DFT results

crystal & space group & system & method & volume per atom [Å³/atom] & expt. \\
\hline
LiKF2 & P4/mmm, #123 & - & SevenNet-0 (machine-learned potential) & 15.5 & - \\
α-PbO2-type tin dioxide & - & - & DFT (PBEsol) & 11.9 & SnO2 (P42/mnm): volume 11.92 Å³/atom (diffraction) \\
PbBeS2 & R3m & - & MACE-MPA-0 (machine-learned potential) & 22.5 & - \\
Pb2ZrTiO6 (PZT 50/50) & Pmm2, #25 & +1% (001) biaxial strain & DFT (r2SCAN) & 13.9 & - \\
PbGe2C & P-6m2, #187 & - & DFT (r2SCAN) & 21.1 & - \\
ZrHf2TiS8 & C222 & +2% uniaxial strain along [001] & PET-OMAD-S (machine-learned potential) & 21.7 & - \\
hcp La & P63/mmc & +0.8% biaxial strain in the (0001) plane & PET-OMat-S (machine-learned potential) & 38.0 & unstrained La (Fm-3m): volume 37.30 Å³/atom (diffraction) \\
AgAlCr4S8 & F-43m, #216 & - & DFT (PBE) & 18.5 & - \\
La2TiMnS6 & Fm-3m, #225 & - & MACE-MPA-0 (machine-learned potential) & 21.1 & - \\
TiZrSi2O8 & I-4m2 & - & DFT (PBE) & 10.6 & - \\
fcc ruthenium & - & - & DFT-LDA & 13.1 & Ru (P63/mmc): volume 13.55 Å³/atom (diffraction) \\
CeLaTa2Se2 & P4mm, #99 & - & SevenNet-l3i5 (machine-learned potential) & 26.1 & - \\
WTi2VO8 & C2/m & +1% biaxial strain in the (010) plane & DFT (PBE) & 11.1 & - \\
InGaN2 & P3m1, #156 & +1.2% strain applied along the [1-100] axis & PET-MAD-S 1.6 (machine-learned potential) & 13.5 & - \\
CdSnGe2O7 & C2, #5 & - & vdW-DF-C09 & 13.1 & - \\
KEu2GaP2 & Ibam, #72 & - & PBE+U & 27.2 & - \\
1T-CrTe2 & P-3m1 & - & DFT-LDA & 23.4 & - \\
LuAg2 & I4/mmm, #139 & - & DFT (PBE) & 20.7 & - \\
Pt3PdSi4 & Pmc2_1, #26 & -1% strain applied along the [100] axis & SevenNet-l3i5 (machine-learned potential) & 15.3 & - \\
ZrO2 (zirconia) & P4_2/nmc, #137 & - & CHGNet 0.3.0 (machine-learned potential) & 11.7 & volume 11.16 Å³/atom (diffraction) \\
SnS2 (tin disulfide) & Fd-3m, #227 & - & DFT-LDA & 22.3 & - \\
YNi2Si2 & I4/mmm, #139 & pressure: 8 GPa & DFT (PBEsol) & 13.9 & YNi2Si2 (I4/mmm) at ambient pressure: volume 14.97 Å³/atom (diffraction) \\
cubic perovskite BaMoO3 & - & - & PW91 & 13.5 & - \\
CuGaOTe & P3m1, #156 & pressure: 1.5 GPa & MACE-MPA-0 (machine-learned potential) & 18.8 & - \\